Computed values

calcium chromium phosphide Ca2CrP3 in No. 2, (001) in-plane biaxial strain of -1%; r²SCAN; maximum distance from Cr to its first-shell neighbors: 2.226 Å; strain along the (001) plane normal: 0.609 %
BaAg2As2 in I4/mmm; r²SCAN; average volume per atom: 23.5 Å³ per atom; vs measured: volume = 23.02 Å³/atom (295 K, diffraction)
Zr-Pt-Al compound ZrPtAl in No. 189, uniaxial strain ε = -3% along [1-100]; PBEsol; E_strained − E_unstrained: 5.107 meV atom⁻¹; longitudinal stress in uniaxial tension (+) or compression (−): -2.764 GPa
Fe-Co-Ni compound Fe5Co2Ni5 in No. 12, [010]–[001] shear strain: +3.38%; MACE-MPA-0 (machine-learned potential); E_strained − E_unstrained: 4.863 meV atom⁻¹; shear stress: 4.037 GPa
Ba-Mg-La-Mn compound BaMg2LaMn in No. 123; r²SCAN; net spin moment: 0.53 Bohr magnetons per atom
Rb2NaCoH6 in P-3m1; HSEsol; me*: 0.52 m0
As2Bi4Te3 in No. 164; MS2; calculated lowest direct bandgap: 0.207 eV
Bi2GaS6Sb in No. 160; rVV10; formation energy per atom: -0.46 eV per atom
COS in No. 160, under 0.5 GPa pressure; HSEsol; calculated lowest direct bandgap: 6.202 eV
cobalt boride CoB in No. 62, [100]–[010] shear strain: +1.5%; PBEsol (remark: doubtful: the average over energy may be far from the value at the Fermi level itself, and can even change the other way); electronic DOS in a window of about ±0.2 eV centered on the Fermi energy: 0.192 states/eV per atom
barium strontium yttrium oxide BaSrY2O5 in No. 2, (001) in-plane biaxial strain of +1.5%; HSE06; calculated VBM–CBM gap: 4.64 eV
cobalt nickel silicide CoNi2Si4 in No. 166; MACE-MPA-0 (machine-learned potential); average volume per atom: 13.0 Å³ per atom